Task: estimate the r²SCAN+rVV10 result for the (110) surface of AgZnGaS3 (space group I-42d).
Answer: IP 6.2 eV

Task: estimate the r²SCAN+rVV10 result for the (0001) surface of α-Al₂O₃.
Answer: electron affinity Eea calculated with a semilocal XC functional -0.02 eV and IE (semilocal DFT) 6.81 eV
In experiments on Al2O3 (phase not stated), the electron affinity is 1.35 eV.

Task: estimate the r2SCAN result for the (110) surface of NaTl-type LiGa.
Answer: surface energy per unit area 0.7 J/m²

Task: estimate the r2SCAN result for Ti2TaTl (space group P4/mmm).
Answer: formation enthalpy 0.0 eV atom⁻¹

Q: What does HSE06, as a correction to r²SCAN give for the (101) surface of SrZnO₂ (space group Pnma)?
A: The electron affinity (EA) from the HSE06 hybrid functional is 1.26 eV and the HSE06 ionization potential of the most stable surface is 5.12 eV.

Task: estimate the r2SCAN result for a neutral iron monovacancy (VFe) in U₃Fe₂Ge₇ (space group Cmmm).
Answer: change in net magnetic moment per vacancy 1.19 μ_B

Q: What does r2SCAN give for TiTa₆Mo₅ (space group Cmmm) (remark: the magnetic order is undecided)?
A: The magnetic moment per atom is 0.1 μ_B/atom.

Task: estimate the r²SCAN+U result for FeTi₂O₅ (space group C2/c).
Answer: calculated density 4.45 g cm⁻³ and energy above the convex hull of competing phases 18 meV per atom

Task: estimate the r2SCAN result for the (112̄0) surface of Ta₄Os (space group R3̄m).
Answer: work function 4.7 eV

Q: What does r²SCAN, against HSE06's band edges give for Li vacancy in CsLiCl2 (space group P4/nmm)?
A: The acceptor ionization energy is 1.93 eV and the energy separation between the deepest defect level and the nearest band edge is 1.93 eV.

Task: estimate the r²SCAN+rVV10 result for CsAuSnS₃ (space group P4/mcc).
Answer: formation enthalpy -0.7 eV atom⁻¹

Task: estimate the r2SCAN result for the (001) surface of Sc₂SbO (space group Pmmn).
Answer: surface energy per unit area 0.7 J/m²

Q: What does r²SCAN+rVV10 give for BaSrGdBiO₆ (space group P2₁) (remark: the magnetic order is undecided)?
A: The magnetic moment per atom is 0.0 μ_B/atom.

Task: estimate the r2SCAN result for the (110) surface of Nowotny–Juza LiZnAs.
Answer: IP 4.1 eV

Task: estimate the r2SCAN result for Fe₃Ga₂Si₂ (space group I4/mmm).
Answer: volume per atom 12 Å³/atom

Q: What does G0W0@r²SCAN give for Zn₃SeS₂ (space group Cc) (start: r²SCAN)?
A: The smallest direct energy gap from single-shot GW with r²SCAN orbitals and eigenvalues is 3.31 eV and the energy difference between the lowest direct and fundamental quasiparticle gaps (G₀W₀, r²SCAN starting point) is 0.00 eV.

Q: What does r2SCAN give for the (320) surface of beta-NaFeO2-type ZnGeN₂ (remark: may be polar)?
A: The surface energy per unit area is 2.0 J/m².

Task: estimate the r2SCAN result for Ca₂AgGa₇ (space group P4̄m2).
Answer: volume per atom 20 Å³/atom

Q: What does RPBE give for the (101̄0) surface of Hf₃Te₄ (space group P6₃/m)?
A: The DFT-RPBE adsorption energy E_ads of H is -1.25 eV, the RPBE-calculated adsorption energy E_ads for OH is -2.58 eV and the ΔE_H* − ΔE_OH* from RPBE is 1.33 eV.

Task: estimate the r2SCAN result for the (130) surface of CsLuCdTe3 (space group Cmcm).
Answer: surface energy per unit area 0.3 J/m²

Task: estimate the r2SCAN result for Zr3SnN2 (space group P63/mmc).
Answer: magnetic moment per atom 0.0 μ_B/atom

Task: estimate the r2SCAN result for SnSe₂ (space group P2₁/c).
Answer: electronic dielectric permittivity εel (r2SCAN meta-GGA) 5.90
When SnSe2 (P-3m1) is measured, the electronic permittivity is 9.4 (along c).

Task: estimate the r2SCAN result for the (0001) surface of GdHfB4 (space group P6/mmm).
Answer: non-dissociative N₂ adsorption energy with the r2SCAN functional -0.94 eV

Task: estimate the r²SCAN+rVV10 result for the (11-20) surface of LuBiTe3 (space group R3m).
Answer: surface energy per unit area 0.7 J/m²